- SnNbTe4 in P-6m2: rev-vdW-DF2 volume 29 A^3/atom
- tr3-CaSi2, relaxed from R-3m polymorph 1: r2SCAN volume 22 A^3/atom; vs experiment: CaSi2 (P-3m1): volume 22.25 Å³/atom (diffraction)
- InSe, 2D sheet: r2SCAN electron affinity (EA) 4.4 eV
- GaBP2 in P3m1: r2SCAN frequency of the lowest Γ-point optical mode (negative values denote imaginary frequencies) 74.67 1/cm
- WTiO4 in Cmmm, at 4 GPa: r2SCAN density of states within about 0.2 eV of the Fermi energy 0.576 states/eV per atom
- inverse spinel MgGa2O4 in Imma, -2.4% uniaxial strain parallel to [010]: r2SCAN largest Ga–ligand distance in the first coordination shell 1.998 Å, average Poisson strain 0.645 %
- LiNbO2 in P63/mmc, -1% biaxial strain parallel to (11-20): PBEsol harmonic mean of the directional hole effective masses 0.623 mₑ, strain-induced change in total energy 2.519 meV/atom, mean biaxial stress (tension positive) -3.836 GPa
- Sn2Si6C7Ge in P3m1, +0.8% biaxial strain parallel to (0001): r2SCAN+rVV10 density of states within about 0.4 eV of the Fermi energy 0.091 states/eV per atom
- CdZn6Se3Te4 in R3m, +3% biaxial strain in the (0001) plane: r2SCAN calculated direct gap E_g,dir 0.680 eV
- Ni2TiAl in Fm-3m: PET-OMat-S (machine-learned potential) formation energy per atom -0.6 eV per atom
- SrCu2O2 in I41/amd, +2% biaxial strain parallel to (110): PBE+D4 calculated E_gap 1.6 eV; vs experiment: unstrained SrCu2O2 (I41/amd): band gap 3.34 eV (polycrystal, spectroscopic ellipsometry)
- Ge2FeTaO6 in P4/mmm: PBEsol density 6.847 g/cm3, average nearest-neighbor distance 2.019 Å, a 3.889 Å, c 7.667 Å, average nearest-neighbor distance at the 12-coordinate Ge site 2.751 Å